First-principles data

CsAlO2 (Fd-3m), biaxially strained by -1% in the (001) plane
functional: DFT (PBEsol)
volume: 16.6 Å³ per atom
experimental value: unstrained CsAlO2 (Fd-3m): volume 16.60 Å³/atom (diffraction)

CaPbSn2Se6 (P4/mmm)
functional: PET-OMat-S (machine-learned potential)
volume: 29.7 Å³ per atom

YAl3O6 (R3)
functional: SCAN
volume: 9.5 Å³ per atom

SiC (P3m1), [0001] axis strained uniaxially by +1%
functional: GFN1-xTB (tight binding)
volume: 11.4 Å³ per atom
experimental value: unstrained SiC (R3m): volume 10.33 Å³/atom (diffraction)

Fe2CoNi (P4/mmm)
functional: EAM (force field)
volume: 11.5 Å³ per atom

Ti3Ta5C4 (P3m1), [0001] axis strained uniaxially by -0.5%
functional: DFT (PBE)
volume: 13.5 Å³ per atom

Bi2O3 (Fd-3m), biaxially strained by +0.5% in the (111) plane
functional: r2SCAN+D3(BJ)
volume: 17.6 Å³ per atom
experimental value: unstrained Bi2O3 (P-421c): volume 16.91 Å³/atom (diffraction)

V3S4Se2 (P-3m1), [11-20] axis strained uniaxially by +1.5%
functional: PBE+D3(BJ)
volume: 17.2 Å³ per atom

Ga2AlAs3 (Imm2), [010] axis strained uniaxially by +1.6%
functional: DFT (PBE)
volume: 23.9 Å³ per atom

PdNiGe (Pmn21)
functional: PET-OMat-S (machine-learned potential)
remark: doubtful: it relaxed to a cell whose proportions differ from the given one's by over 8%
volume: 14.0 Å³ per atom

rutile SnO2, biaxially strained by +1% in the (001) plane
functional: PBE+D3
volume: 12.8 Å³ per atom
experimental value: unstrained SnO2 (P42/mnm): volume 11.97 Å³/atom (diffraction)

Sn2SeTe (C2/m)
functional: DFT-LDA
volume: 28.0 Å³ per atom

TaNb3Sb4 (C2)
functional: MACE-MPA-0 (machine-learned potential)
volume: 21.5 Å³ per atom

CaPrMn4O7 (C2)
functional: PBE+U
volume: 14.5 Å³ per atom

MoP (P-6m2)
functional: r2SCAN meta-GGA
volume: 14.5 Å³ per atom
experimental value: volume 14.35 Å³/atom (diffraction)

NiCu2Zn (P4/mmm), [001] axis strained uniaxially by -3%
functional: PET-OMAD-S (machine-learned potential)
volume: 11.3 Å³ per atom
experimental value: unstrained NiCu2Zn (P4/mmm): volume 12.01 Å³/atom (diffraction)